PtI2Br2 [Cmmm] by rev-vdW-DF2 => density 6.75 g/cm³, energy above competing phases -14 meV/atom
ZnGa2P4 [Pna21] by r²SCAN => volume 20.1 Å³ per atom
BaHgS2 [Pmc21] by r2SCAN+rVV10 => volume 27.8 Å³ per atom [observed: volume 27.86 Å³/atom (296 K, diffraction)]
A15 Nb$_{3}$Ga by PBE => density 8.32 g/cm³, energy above competing phases 41 meV/atom, cohesive energy 6.08 eV/atom, states at Fermi level 1.71 per eV per atom